Computed values

At the MACE-MPA-0 (machine-learned potential) level, CuCd3Zn2O6 (P3m1) shows a C44 of 13.69 GPa.
At the PET-OMAD-S (machine-learned potential) level, Ge4SSe3 (P4/mmm) shows a C44 of 15.29 GPa, a Poisson's ratio (Voigt–Reuss–Hill average) of 0.288, a longitudinal wave speed c_L in a polycrystal of 4.369 km/s, a polycrystalline transverse sound velocity of 2.384 km/s and an elastic-constant Debye temperature T_D of 287.4 K.
According to PET-MAD-S 1.6+D3(BJ) (machine-learned potential), trigonal ordered Cd0.5Hg0.5S0.5Se0.5 (P3m1) has a C44 of 12.11 GPa, a Poisson's ratio (Voigt–Reuss–Hill average) of 0.376, a longitudinal wave speed c_L in a polycrystal of 3.350 km/s, a polycrystalline transverse sound velocity of 1.495 km/s and an elastic-constant Debye temperature T_D of 167.3 K.
At the MACE-MPA-0 (machine-learned potential) level, rhombohedral ordered CdSn0.5Si0.5O3 (R3) shows a C44 of 21.27 GPa, a Poisson's ratio (Voigt–Reuss–Hill average) of 0.358, a longitudinal wave speed c_L in a polycrystal of 5.503 km/s, a polycrystalline transverse sound velocity of 2.587 km/s and an elastic-constant Debye temperature T_D of 377.2 K.
At the revPBE level, tetragonal Hf2LaKS6 (P4/mmm) (remark: doubtful: the cell is unstable against strain in DFT) shows a C44 of 21.44 GPa, a Poisson's ratio (Voigt–Reuss–Hill average) of 0.302, a longitudinal wave speed c_L in a polycrystal of 4.897 km/s, a polycrystalline transverse sound velocity of 2.609 km/s and an elastic-constant Debye temperature T_D of 296.9 K.
According to GFN1-xTB (tight binding), BAl3P2As2 (P3m1) has a C44 of 28.47 GPa, a Poisson's ratio (Voigt–Reuss–Hill average) of 0.304, a theoretical Vickers hardness (H_v, empirical model) of 5.599 GPa, a longitudinal wave speed c_L in a polycrystal of 6.336 km/s, a polycrystalline transverse sound velocity of 3.365 km/s and an elastic-constant Debye temperature T_D of 417.8 K.
According to PET-OMAD-S (machine-learned potential), tetragonal ordered Na0.5Li0.5ScS2 (P4/mmm) has a C44 of 35.92 GPa.
According to MACE-MPA-0 (machine-learned potential), rhombohedral In4P2NSb (R3m) has a C44 of 17.08 GPa, a Poisson's ratio (Voigt–Reuss–Hill average) of 0.358, a theoretical Vickers hardness (H_v, empirical model) of 2.904 GPa, a longitudinal wave speed c_L in a polycrystal of 4.057 km/s, a polycrystalline transverse sound velocity of 1.906 km/s and an elastic-constant Debye temperature T_D of 216.3 K.
At the SevenNet-0 (machine-learned potential) level, tetragonal NbZrBa2O6 (P4/mmm) shows a C44 of 62.65 GPa, a Poisson's ratio (Voigt–Reuss–Hill average) of 0.289, a longitudinal wave speed c_L in a polycrystal of 6.314 km/s, a polycrystalline transverse sound velocity of 3.437 km/s and an elastic-constant Debye temperature T_D of 464.1 K.
At the PET-MAD-S 1.6 (machine-learned potential) level, Cs2Na2PBr (P4mm) shows a C44 of 6.60 GPa, a Poisson's ratio (Voigt–Reuss–Hill average) of 0.251, a longitudinal wave speed c_L in a polycrystal of 2.845 km/s, a polycrystalline transverse sound velocity of 1.641 km/s and an elastic-constant Debye temperature T_D of 165.6 K.
According to PET-MAD-S 1.6 (machine-learned potential), Na2Zr3Cl8 (R3m) has a C44 of 7.48 GPa, a Poisson's ratio (Voigt–Reuss–Hill average) of 0.317, a longitudinal wave speed c_L in a polycrystal of 4.007 km/s, a polycrystalline transverse sound velocity of 2.073 km/s and an elastic-constant Debye temperature T_D of 239.9 K.
At the PET-OMat-S+D3(BJ) (machine-learned potential) level, hexagonal ordered AlSe0.5S0.5 (P-6m2) shows a C44 of 9.14 GPa and a Poisson's ratio (Voigt–Reuss–Hill average) of 0.258.
At the PET-OMAD-S (machine-learned potential) level, rhombohedral ordered HfS1.75Se0.25 (R3m) shows a C44 of 26.44 GPa.
At the PET-MAD-S 1.6 (machine-learned potential) level, SrMg2Bi2 (P-3m1) shows a C44 of 23.71 GPa.
According to r2SCAN meta-GGA, KSnPBr2 (P-6m2) has a C44 of 13.67 GPa, a Poisson's ratio (Voigt–Reuss–Hill average) of 0.323, a longitudinal wave speed c_L in a polycrystal of 3.632 km/s, a polycrystalline transverse sound velocity of 1.859 km/s and an elastic-constant Debye temperature T_D of 195.3 K.
At the SevenNet-l3i5 (machine-learned potential) level, Ba3CdP2O (P4/mmm) shows a C44 of 7.62 GPa, a Poisson's ratio (Voigt–Reuss–Hill average) of 0.313, a longitudinal wave speed c_L in a polycrystal of 3.321 km/s, a polycrystalline transverse sound velocity of 1.733 km/s and an elastic-constant Debye temperature T_D of 180.5 K.
According to SevenNet-l3i5 (machine-learned potential), tetragonal GaBa2SbO6 (P4/mmm) has a C44 of 93.56 GPa, a Poisson's ratio (Voigt–Reuss–Hill average) of 0.215, a longitudinal wave speed c_L in a polycrystal of 5.870 km/s, a polycrystalline transverse sound velocity of 3.538 km/s and an elastic-constant Debye temperature T_D of 484.9 K.
At the PET-OMat-S (machine-learned potential) level, hexagonal Zr5HfO6 (P-6) shows a C44 of 141.7 GPa, a Poisson's ratio (Voigt–Reuss–Hill average) of 0.204, a longitudinal wave speed c_L in a polycrystal of 6.223 km/s, a polycrystalline transverse sound velocity of 3.794 km/s and an elastic-constant Debye temperature T_D of 533.0 K.
At the PET-OMat-S (machine-learned potential) level, trigonal Mo4Ta2CN5 (P3m1) shows a C44 of 247.1 GPa, a Poisson's ratio (Voigt–Reuss–Hill average) of 0.252, a longitudinal wave speed c_L in a polycrystal of 7.348 km/s, a polycrystalline transverse sound velocity of 4.231 km/s and an elastic-constant Debye temperature T_D of 639.9 K.
At the DFT-LDA level, cubic Mn (Fm-3m) (remark: doubtful) shows a C44 of 187.6 GPa, a Poisson's ratio (Voigt–Reuss–Hill average) of 0.316, a longitudinal wave speed c_L in a polycrystal of 7.580 km/s, a polycrystalline transverse sound velocity of 3.934 km/s and an elastic-constant Debye temperature T_D of 606.7 K. In the lab, Mn (A12, I-43m) shows a longitudinal speed of sound of 5560 m/s, or 5.56 km/s and a transverse speed of sound of 3280 m/s. In the lab, Mn (I-43m) shows a Poisson's ratio of 0.24 (polycrystal, derived from measured elastic moduli) and a Debye temperature of 410 K (low-temperature value).
According to SevenNet-0 (machine-learned potential), IrNi3 (R-3m) has a C44 of 59.13 GPa, a Poisson's ratio (Voigt–Reuss–Hill average) of 0.362, a longitudinal wave speed c_L in a polycrystal of 5.251 km/s, a polycrystalline transverse sound velocity of 2.443 km/s and an elastic-constant Debye temperature T_D of 356.6 K.
According to PET-OMAD-S (machine-learned potential), Pb5Sn2S5Se2 (R3m) has a C44 of 44.92 GPa.
At the MACE-MPA-0 (machine-learned potential) level, rhombohedral MnMgSSe (R3m) (remark: not the ground state) shows a C44 of 33.73 GPa.
According to PET-OMat-S (machine-learned potential), tetragonal In4La3Cl (I4/mcm) has a C44 of 36.97 GPa.
According to DFT (PBEsol), wurtzite InSb (P63mc) (remark: doubtful) has a C44 of 16.38 GPa, a Poisson's ratio (Voigt–Reuss–Hill average) of 0.304, a theoretical Vickers hardness (H_v, empirical model) of 2.917 GPa, a longitudinal wave speed c_L in a polycrystal of 3.476 km/s, a polycrystalline transverse sound velocity of 1.845 km/s and an elastic-constant Debye temperature T_D of 188.4 K. Experimentally, InSb (F-43m) has a Poisson's ratio of 0.298 (isotropic average of measured elastic constants), a microindentation hardness of 225 kgf/mm², or 2.21 GPa, a longitudinal speed of sound of 3.59 km/s (293 K) and a transverse speed of sound of 1.91 km/s (293 K). Experimentally, InSb (zincblende, F-43m) has a Debye temperature of 202.5 K (from elastic constants, referred to 0 K).
At the PET-OMAD-S+D3(BJ) (machine-learned potential) level, wurtzite CdS shows a C44 of 13.40 GPa, a Poisson's ratio (Voigt–Reuss–Hill average) of 0.390, a longitudinal wave speed c_L in a polycrystal of 4.137 km/s, a polycrystalline transverse sound velocity of 1.755 km/s and an elastic-constant Debye temperature T_D of 204.7 K. Experiment gives CdS (P63mc) a C44 of 14.9 GPa, a Poisson's ratio of 0.38 (hexagonal, 293 K, polycrystal average from single-crystal data), a longitudinal speed of sound of 4.24 km/s (wurtzite), a transverse speed of sound of 1.84 km/s (wurtzite) and a Debye temperature of 215 K (from elastic constants, low-temperature limit, T = 0).
According to PET-OMat-S (machine-learned potential), hexagonal HgS (P63mc) (initialized in form 1 of P63mc) has a C44 of 14.02 GPa, a Poisson's ratio (Voigt–Reuss–Hill average) of 0.347, a longitudinal wave speed c_L in a polycrystal of 3.127 km/s, a polycrystalline transverse sound velocity of 1.512 km/s and an elastic-constant Debye temperature T_D of 168.6 K. Experiment gives HgS (cinnabar, P3121) a longitudinal speed of sound of 2.4 km/s and a transverse speed of sound of 1.27 km/s. Experiment gives HgS (phase not stated) a Debye temperature of 152 K (calorimetric, extrapolated to 0 K).
According to PET-OMat-S (machine-learned potential), trigonal Zn2SnSeTe2 (P-3m1) has a C44 of 20.89 GPa, a Poisson's ratio (Voigt–Reuss–Hill average) of 0.327, a longitudinal wave speed c_L in a polycrystal of 3.463 km/s, a polycrystalline transverse sound velocity of 1.755 km/s and an elastic-constant Debye temperature T_D of 200.3 K.
According to DFT-LDA, hexagonal BAs (P63/mmc) (remark: doubtful) has a C44 of 7.08 GPa and a Poisson's ratio (Voigt–Reuss–Hill average) of 0.233. Experiment gives BAs (cubic, F-43m) a Poisson's ratio of 0.22.
According to SevenNet-l3i5+D3(BJ) (machine-learned potential), rhombohedral ScIn3O6 (R3) has a C44 of 62.92 GPa, a Poisson's ratio (Voigt–Reuss–Hill average) of 0.330, a longitudinal wave speed c_L in a polycrystal of 6.224 km/s, a polycrystalline transverse sound velocity of 3.136 km/s and an elastic-constant Debye temperature T_D of 448.7 K.
According to MACE-MPA-0 (machine-learned potential), trigonal ordered W0.5Mo0.5N (P-3m1) has a C44 of 211.2 GPa.
According to MACE-MPA-0 (machine-learned potential), tetragonal LaB5C (P4mm) has a C44 of 79.06 GPa.